First-principles data

We ran r²SCAN on Fe$_4$ZnGa (C2/m) and found that its V/N is 12.2 Å^3/atom. We ran r2SCAN+rVV10 on a (10$\bar{1}$4)-oriented CsYSe$_2$ surface (R$\bar{3}$m) and found that its surface energy σ is 0.43 J/m². We ran HSE06 on TlGeCl$_3$ (Pc) and found that its computed direct gap E$_g$^dir is 3.83 eV. When FePt (P4/mmm) is measured, the ordered moment is 2.8 μB (for Fe, by neutron diffraction, on a bulk sample) and the net moment is 1.7 μB/atom. When fct iron platinum is calculated with r²SCAN, the maximum on-site magnetic moment is 3.29 Bohr magnetons, the volume magnetization μ$_{0M}$ is 1.49 T, the unsigned degree of spin polarisation at E$_F$ is 56 % and the lowest energy among non-FM spin configurations, referenced to FM is 24 meV per magnetic atom. In experiments on MnO2 (phase not stated), the band gap is 0.25 eV. We ran r2SCAN+rVV10 on ramsdellite manganese(IV) oxide and found that its computed VBM–CBM gap is 1.42 eV. When chalcopyrite zinc silicon nitride is calculated with r²SCAN, the modulus of rigidity is 128 GPa and the E is 321 GPa. We ran r²SCAN on Cu$_3$In$_5$Sb$_2$S$_6$ (I$\bar{4}$3m) and found that its D$_{calc}$ is 5.12 g cm⁻³, its E$_{hull}$ (compound itself excluded from the hull) is 79 meV per atom and its cohesive energy per atom is 3.36 eV per atom. When Cs$_2$CuAu$_2$ (Cmce) is calculated with r2SCAN+rVV10, the K$_0$ is 31 GPa. We ran the study of a defect (r2SCAN, against HSE06's band edges, with one trapped carrier's self-interaction removed) on Na$_\text{i}$ in wadsleyite (dimagnesium silicate) (Imma) and found that its defect formation energy at mid-gap under the most favorable growth conditions is 3.37 eV and its formation energy of interstitial Na at mid-gap, referenced to elemental Na is 2.04 eV. We ran r²SCAN on silver bismuth disulfide (P3m1) and found that its net spin moment is 0.00 μB per atom. We ran r²SCAN on KPb$_7$Mo$_8$O$_{32}$ (P$\bar{4}$) and found that its V/N is 14.8 Å^3/atom. When Ti$_4$VN$_5$ (C2/m) is calculated with PBEsol, the net spin moment is 0.00 μB per atom. We ran r²SCAN on the (112) surface of LiAl16Te8S16 (Cm) and found that its surface energy σ is 0.50 J/m². When a (011)-oriented W6NbMnSr24N32 surface (#8) (no spin) is calculated with r²SCAN (remark: may be polar), the surface energy σ is 0.73 J/m². We ran HSE06 on Ga$_2$TaSbO$_8$ (Pc) and found that its computed VBM–CBM gap is 4.03 eV. When SrMgSn2O6 (P42/nmc) is calculated with r2SCAN+rVV10, the V/N is 12.1 Å^3/atom. We ran r2SCAN+U, without spin-orbit coupling, at 300 K on HfV$_4$O$_6$ (Pnma) and found that its electron density-of-states effective mass is 10.70 mₑ and its m*$_{DOS}$,h is 10.73 mₑ. When CaNb$_2$C$_3$ (C2/m) is calculated with r²SCAN, the net spin moment is 0.00 μB per atom. We ran HSE06 on Gd$_2$ThSiO$_4$N$_2$ (Cmc2$_1$) and found that its computed direct gap E$_g$^dir is 4.28 eV, its computed band gap including spin-orbit coupling is 4.23 eV, its D$_{calc}$ is 7.92 g cm⁻³ and its E$_{hull}$ (compound itself excluded from the hull) is 90 meV per atom. We ran r²SCAN on Ba$_2$CrS$_4$ (Pnma) and found that its D$_{calc}$ is 4.04 g cm⁻³, its E$_{hull}$ (compound itself excluded from the hull) is 29 meV per atom and its cohesive energy per atom is 4.53 eV per atom. We ran r2SCAN+rVV10 on MgZnO2 (Cmmm) and found that its net spin moment is 0.00 μB per atom. We ran PBEsol on Rh$_2$InBi$_2$ (P$\bar{3}$m1) and found that its V/N is 21.7 Å^3/atom. When BaTmCuS$_3$ (P2$_1$/m) is calculated with r²SCAN, the V/N is 23.7 Å^3/atom. We ran HSE06 on Os2TiSn (Fm-3m) and found that its computed VBM–CBM gap is 0.69 eV. When Ba$_9$Pd$_6$O$_2$ (R$\bar{3}$) is calculated with r²SCAN, the formation energy is -1.03 eV per atom. We ran r2SCAN+U on K$_6$FeW$_2$O$_{12}$ (C2/m) and found that its K$_0$ is 32 GPa. When Bi$_2$Zn$_2$Sb$_4$Te$_4$Se$_2$S$_5$ (P$\bar{3}$m1) is calculated with HSE06, the computed VBM–CBM gap is 0.80 eV. We ran r²SCAN on Ca$_8$Al$_3$ (P$\bar{1}$) (remark: the magnetic order is undecided) and found that its net spin moment is 0.05 μB per atom. We ran HSE06 on SrCaLaTaO$_6$ (P2$_1$) and found that its V/N is 14.1 Å^3/atom. When LaTiTaO$_6$ (P312) is calculated with r²SCAN, the modulus of rigidity is 58 GPa and the E is 153 GPa. When an isolated Cu solute atom in ScHf$_2$NbC$_3$N (Pmma) is calculated with r²SCAN, the enthalpy of dissolution per Cu atom is 3.06 eV, the solution energy of Cu at the solubility limit is 3.06 eV, the ΔV per Cu atom is 10.4 Å^3 and the ΔH$_{sol}$(saturation) − ΔH$_{sol}$(elemental reference) is 0.00 eV. When ZrAl$_2$Si (I4/mmm) is calculated with r²SCAN, the formation energy is -0.47 eV per atom.